Calculated properties

Crystal; Space group; Case; Theory; Result; expt.
Al6 As3 P1 Sb2; Cm, No. 8; under 2 GPa; DFT-PBE; "lattice constant a 17.80 Å; lattice constant b 4.102 Å; lattice constant c 8.224 Å; density 3.758 g/cm³; mean distance to the nearest neighbour 2.465 Å; shortest distance from Sb to its first shell of neighbours 2.610 Å"; -
Ba1 O6 Pb1 Zr2; Amm2, No. 38; -; DFT-PBEsol; hole mass (harmonic mean over directions) 0.829 m_e; -
Gd2Zr2O7; Fd-3m; -; PBE+U; net moment 1.27 μB/atom; -
HfTiSi2O8; Pmmm; -; DFT-PBEsol; energy of formation -2.92 eV/atom; -
Pb1 S2 Zn1; Cm, No. 8; (010) biaxial strain, ε = -0.75%; DFT-PBEsol; "lattice constant a 12.77 Å; lattice constant b 3.755 Å; lattice constant c 3.973 Å; density 5.880 g/cm³; mean distance to the nearest neighbour 2.405 Å; shortest distance from Zn to its first shell of neighbours 2.234 Å"; -
rock salt aluminium phosphide; -; -; PET-OMAD-S (machine-learned potential); elastic Debye temperature 522.8 K; AlP (F-43m): Debye temperature 687 K (300 K)
O1 Se1 Tl1 Y1; Pmm2, No. 25; (010) biaxial strain, ε = +0.8%; DFT-PBE; "longest distance from Tl to its first shell of neighbours 3.021 Å; strain normal to the (010) plane -0.758 %"; -
Y6ScInN8; P2/m; -; DFT-PBE; volume 14.1 Å³/atom; -
ordered Sn0.5Ge0.5; P6_3/mmc, No. 194; -; DFT-PBE; volume 25.1 Å³/atom; -
Ga1 In2 P3; Imm2, No. 44; shear strain of +2.25% between the [010] and [001] directions; MACE-MPA-0 (machine-learned potential); "energy relative to the unstrained cell 1.715 meV/atom; shear stress 0.988 GPa"; -
wurtzite lithium iodide; -; -; DFT-PBE; calculated smallest direct gap 4.487 eV; LiI (P63mc): optical gap 6.12 eV (film, exciton spectrum)
K3 Mn2 O4; Fddd, No. 70; -; PBE+U; energy of formation -1.77 eV/atom; -
ordered GaTe0.25Se0.75; P3m1, No. 156; -; PBE+D3; volume 26.8 Å³/atom; -
Br6 Sn1 Zn1; -; atomically thin sheet, keeping the ZnGeBr6 lattice; GLLB-SC; calculated smallest direct gap 3.692 eV; -
ordered AgCl0.6I0.4; Immm, No. 71; -; GFN1-xTB (tight binding); bulk modulus 57 GPa; -
Al5 In1 Sb6; P31m, No. 157; (0001) biaxial strain, ε = +1%; DFT (LDA); volume 29.9 Å³/atom; -